Simulation summary

According to HSE03+SOC, the (100) surface of Ca3Ag2F8 [P2/m] (13.3 Å film) has a calculated smallest valence-to-conduction band gap at the same k-point of 3.540 eV.

At the HSE level, Ga2AlBAs4 [Cm, no. 8] shows a calculated smallest valence-to-conduction band gap at the same k-point of 1.306 eV.

At the HSE level, the Ca2O2Cl3 (010) surface [C2/m, no. 12] (d_slab = 8.0 Å) shows a calculated smallest valence-to-conduction band gap at the same k-point of 0.348 eV.

At the HSE level, the Sr2Sb2Te (100) surface [I4/mmm, no. 139] (d_slab = 8.6 Å) shows a calculated smallest valence-to-conduction band gap at the same k-point of 0.896 eV.

At the HSE level, Sc3AlN4 [Pmmn, no. 59] shows a calculated smallest valence-to-conduction band gap at the same k-point of 1.361 eV.

At the GGA-PBEsol level, the InGa3N2As2 (11-20) surface [P3m1, no. 156] (d_slab = 7.2 Å) shows a calculated smallest valence-to-conduction band gap at the same k-point of 0.538 eV.

At the HISS level, the CsSrBiBr6 (11-20) surface [P312, no. 149] (d_slab = 3.8 Å) shows a calculated smallest valence-to-conduction band gap at the same k-point of 3.826 eV.

According to GW (G0W0 from PBE), the silver aluminum disulfide (010) surface [Pna2_1, no. 33] (d_slab = 7.9 Å) has a calculated smallest valence-to-conduction band gap at the same k-point of 3.910 eV. When bulk AgAlS2 (I-42d) is measured, the band gap is 3.19 eV (single crystal, 300 K, thermoreflectance).

According to SG4, the KCd2Zn2As3 (11-20) surface [R-3m, no. 166] (d_slab = 8.4 Å) has a calculated smallest valence-to-conduction band gap at the same k-point of 0.589 eV.

At the WC level, the (10-10) surface of PbSnSSe [R-3m] (3.6 Å film) shows a calculated smallest valence-to-conduction band gap at the same k-point of 0.890 eV.

According to HSE, the Cd4HgSeTe4 (010) surface [Cm, no. 8] (d_slab = 4.5 Å) has a calculated smallest valence-to-conduction band gap at the same k-point of 2.561 eV.

At the N12-SX level, the Ba2OsH6 (111) surface [Fm-3m, no. 225] (d_slab = 13.8 Å) shows a calculated smallest valence-to-conduction band gap at the same k-point of 1.914 eV.

At the r²SCAN level, MnAlB [C2/m, no. 12] (remark: doubtful: the gap is so narrow that the bands may be crossed or inverted) shows a calculated smallest valence-to-conduction band gap at the same k-point of 0.648 eV.

According to SG4, the Y2SSeH2 (11-20) surface [P-3m1, no. 164] (d_slab = 9.4 Å) has a calculated smallest valence-to-conduction band gap at the same k-point of 1.881 eV.

According to r2SCAN+D4, the Ba2AgSbO6 (100) surface [I4/m, no. 87] (d_slab = 5.6 Å) has a calculated smallest valence-to-conduction band gap at the same k-point of 0.293 eV.

At the HSE06+D3(BJ) level, a freestanding sheet of beta-tellurium monoiodide (1L nanosheet) shows a calculated smallest valence-to-conduction band gap at the same k-point of 1.896 eV and a directionally averaged hole effective mass (harmonic mean) of 0.584 m_e. In experiments on bulk TeI (P-1), the band gap is 1.1 eV (300 K, thermal activation).